First-principles data

## Li2NbBiO6 in R3, +1.2% biaxial strain in the (0001) plane
DFT (PBEsol) results
atomic volume: 12.2 Å³/atom

## AgCu11Al4 in P-4m2, at 9 GPa
DFT (PBE) results
atomic volume: 12.2 Å³/atom

## CuCoNi2Al4 in Pmmm, +2% uniaxial strain along [010]
PET-OMat-S (machine-learned potential) results
atomic volume: 12.2 Å³/atom

## Ta2WC3 in C2/m, +1.2% uniaxial strain along [010]
PET-OMAD-S (machine-learned potential) results
atomic volume: 10.8 Å³/atom

## Al3NP2 in I-4m2
PW91 results
atomic volume: 17.1 Å³/atom

## PbGeC2 in P-4m2
PBE+D3 results
atomic volume: 15.0 Å³/atom

## Ca2Pd2Ge in Fdd2, +1% biaxial strain in the (100) plane
CHGNet 0.3.0 (machine-learned potential) results
atomic volume: 21.9 Å³/atom

## α-Ti3C2Si, -1.5% biaxial strain in the (0001) plane
DFT (PBE) results
atomic volume: 11.8 Å³/atom
experiment: unstrained Ti3C2Si (P63/mmc): volume = 12.06 Å³/atom (diffraction)